Computed values

tetragonal CdZnSe2 (P-4m2)
functional: DFT-PBE
computed direct band gap: 0.680 eV
experimental value: CdZnSe2 (alloy, F-43m): band gap = 2.1 eV (experimental value quoted from Adachi's 2009 compilation)

trigonal Mg2SiO4 (magnesium orthosilicate) (P-3m1)
functional: SevenNet-0+D3(BJ) (machine-learned potential)
E_f: -2.88 eV atom⁻¹
experimental value: Mg2SiO4 (forsterite, Pnma): formation enthalpy = -2173 kJ/mol (298.15 K)

In4Ga4P5As3 (Cm), +1.6% uniaxial strain along [010]
functional: DFT-PBE
a-axis length: 14.22 angstrom
b-axis lattice constant: 8.344 angstrom
unit cell dimension c: 7.108 angstrom
mass per unit volume: 4.671 g/cc
nearest-neighbor distance averaged over all atoms: 2.475 angstrom
minimum first-shell distance around As: 2.494 angstrom

Rb2TeO3 (C2/m), +1% biaxial strain in the (010) plane
functional: DFT-PBEsol
maximum first-shell bond length around oxygen: 1.874 angstrom
lattice strain perpendicular to the (010) planes: -0.649 %

rhombohedral SnSiGe2 (R3m), (0001) biaxial strain, ε = -1%
functional: DFT-PBE
DOS near E_F (about ±0.2 eV): 0.061 states/eV per atom
elastic strain energy: 2.211 meV per atom
average of the two in-plane principal stresses (tension taken as positive): -1.323 GPa

tetragonal Ba2TiTaO6 (P4/mmm)
functional: DFT-PBE
DOS near E_F (about ±0.2 eV): 0.236 states/eV per atom

orthorhombic lead chloride, (010) biaxial strain, ε = +1.5%
functional: PBE0@PBE
computed band gap E_g: 5.54 eV
experimental value: unstrained PbCl2 (orthorhombic, Pnma): band gap = 4.86 eV (5 K, from n=1 and n=2 excitons, assumed hydrogenic, exciton series)

strontium carbide-II, ε_[001] = -3%, uniaxial
functional: DFT-PBE
conduction-band effective mass: 0.52 m₀